{"compound": "GaNb4S8", "space_group": "F-43m", "method": "LAK", "volume per atom [Å^3/atom]": 20.4, "experiment": "volume 19.15 Å³/atom (50 K, diffraction)"}
{"compound": "Sc2Al", "space_group": "P63/mmc", "method": "rev-vdW-DF2", "volume per atom [Å^3/atom]": 20.9}
{"compound": "LaV2Al20", "space_group": "Fd-3m", "method": "optB86b-vdW", "volume per atom [Å^3/atom]": 16.8, "experiment": "volume 16.99 Å³/atom (293 K, diffraction)"}
{"compound": "KTiO(AsO4)", "space_group": "Pna21", "method": "GGA-PBEsol", "volume per atom [Å^3/atom]": 14.6, "experiment": "volume 14.43 Å³/atom (293 K, diffraction)"}
{"compound": "Li2SO4·H2O", "space_group": "P21", "method": "GGA-PBE", "volume per atom [Å^3/atom]": 10.8, "experiment": "volume 10.33 Å³/atom (diffraction)"}
{"compound": "C16 NiZr2", "method": "GGA-PBEsol", "volume per atom [Å^3/atom]": 17.7, "experiment": "volume 18.32 Å³/atom (diffraction)"}
{"compound": "Nb3CuO8", "space_group": "No. 14", "method": "rev-vdW-DF2", "volume per atom [Å^3/atom]": 11.7, "experiment": "volume 11.67 Å³/atom (diffraction)"}
{"compound": "SbTeI", "space_group": "No. 12", "method": "vdW-DF2", "volume per atom [Å^3/atom]": 41.7, "experiment": "volume 34.63 Å³/atom (diffraction)"}
{"compound": "celestite (SrSO4)", "method": "MACE-MPA-0 (a learned potential that was trained on PBE), at its own relaxed structure and not DFT's", "volume per atom [Å^3/atom]": 13.5, "experiment": "volume 12.79 Å³/atom (diffraction)"}
{"compound": "hexagonal Pr2O3", "method": "RPBE", "volume per atom [Å^3/atom]": 16.7, "experiment": "Pr2O3 (P321): volume 15.40 Å³/atom (diffraction)"}
{"compound": "rutile MgF2", "space_group": "P42/mnm", "method": "PBE0", "volume per atom [Å^3/atom]": 11.0, "experiment": "volume 10.87 Å³/atom (diffraction)"}
{"compound": "chalcopyrite SnZnP2", "method": "BLYP", "volume per atom [Å^3/atom]": 24.6}
{"compound": "NaCl-type ThN", "method": "revPBE", "volume per atom [Å^3/atom]": 17.5, "experiment": "volume 17.07 Å³/atom (diffraction)"}
{"compound": "cubic perovskite TaKO3", "method": "optB86b-vdW", "volume per atom [Å^3/atom]": 12.8, "experiment": "volume 12.69 Å³/atom (298 K, diffraction)"}
{"compound": "B2 AgSc", "space_group": "No. 221", "method": "GGA-PBEsol", "volume per atom [Å^3/atom]": 19.3, "experiment": "volume 19.86 Å³/atom (diffraction)"}
{"compound": "monoclinic YK3F6", "method": "GGA-PBEsol", "volume per atom [Å^3/atom]": 18.4}
{"compound": "wadeite-type K2Si4O9", "method": "revTPSS", "volume per atom [Å^3/atom]": 12.2, "experiment": "volume 12.00 Å³/atom (diffraction)"}
{"compound": "ZrRb2F6", "space_group": "No. 164", "method": "vdW-DF3-opt2", "volume per atom [Å^3/atom]": 17.0, "experiment": "volume 17.60 Å³/atom (diffraction)"}
{"compound": "alpha-BeCl2", "method": "PBE0", "volume per atom [Å^3/atom]": 29.2, "experiment": "volume 22.58 Å³/atom (diffraction)"}
{"compound": "CaC2", "space_group": "No. 139", "method": "revPBE+D3", "volume per atom [Å^3/atom]": 15.7, "experiment": "CaC2 (P-1): volume 16.32 Å³/atom (diffraction)"}
{"compound": "B11 AgTi", "space_group": "No. 129", "method": "r²SCAN", "volume per atom [Å^3/atom]": 17.1, "experiment": "AgTi (P4/mmm): volume 17.17 Å³/atom (diffraction)"}
{"compound": "bismuthinite (Bi2S3)", "method": "r2SCAN+rVV10, at 300 K with vibrations", "volume per atom [Å^3/atom]": 25.4, "experiment": "volume 25.35 Å³/atom (diffraction)"}
{"compound": "GaPd2", "space_group": "No. 62", "method": "r2SCAN+D3", "volume per atom [Å^3/atom]": 14.3, "experiment": "volume 14.54 Å³/atom (diffraction)"}
{"compound": "Ag5SbS4", "space_group": "No. 36", "method": "GGA-PBE", "volume per atom [Å^3/atom]": 22.3, "experiment": "volume 20.87 Å³/atom (diffraction)"}